DFT results

r²SCAN+rVV10 run on Li2BeF4 (space group Fd-3m, no. 227) finished: average volume per atom = 8.1 Å³/atom; vs observed: Li2BeF4 (R-3): volume = 10.82 Å³/atom (diffraction)
r²SCAN run on ZnMn2S3 (space group Cmc21, no. 36) finished: highest magnetic moment on any atom = 4.14 μ_B, saturation magnetization = 0.00 T, FM stabilisation energy against the most favourable competing order = -124 meV per magnetic atom
PET-MAD, harmonic, on a structure that the potential relaxed and DFT didn't run on TlPd2TiO5 (space group Pmmm, no. 47) finished: lowest Γ-point optical phonon frequency from a machine-learned potential (negative if imaginary) = 26 cm⁻¹, highest Γ-point phonon frequency without LO-TO splitting (machine-learning potential) = 737 cm⁻¹, lowest phonon frequency at cell-doubling wavevectors from a machine-learning potential (negative if imaginary) = 21 cm⁻¹, largest imaginary phonon frequency from a machine-learning potential (given as negative, 0 if none) = 0 cm⁻¹, maximum phonon frequency (machine-learning potential) = 748 cm⁻¹, first moment of the normalised phonon DOS from a machine-learned potential = 320 cm⁻¹
r²SCAN run on Sr2ZrSe4 (space group P21/m, no. 11) finished: ΔE_f = -1.95 eV per atom
r²SCAN+rVV10 run on α-GeTe (space group R3m) finished: calculated E_g^dir = 0.72 eV
r²SCAN+rVV10 run on Y2PtP2S (space group Pm) finished: ΔE_f = -1.50 eV per atom
PBEsol run on ZrNb2Fe4Si (space group R3m, no. 160), (10-11) facet finished: surface energy per unit area = 2.75 J m-2
r²SCAN run on ReMnGe2 (space group P21, no. 4) finished: average volume per atom = 14.7 Å³/atom
r²SCAN run on FeN (space group P42/mnm, no. 136), (210) facet (remark: perhaps lowered by a distortion) finished: surface energy per unit area = 1.72 J m-2
r²SCAN+rVV10 run on Bi2RuO7 (space group C2/c, no. 15) finished: highest magnetic moment on any atom = 0.35 μ_B, saturation magnetization = 0.00 T
r²SCAN+rVV10 run on BiGa2O5 (space group P4/nmm) finished: density ρ = 7.53 g/cm^3, energy above the convex hull of competing phases = 281 meV atom⁻¹, energy of cohesion = 4.36 eV per atom, N(E_F) = 0.30 per eV per atom
r²SCAN+rVV10 run on TaO2(NO3) (space group P21/c) finished: average volume per atom = 11.2 Å³/atom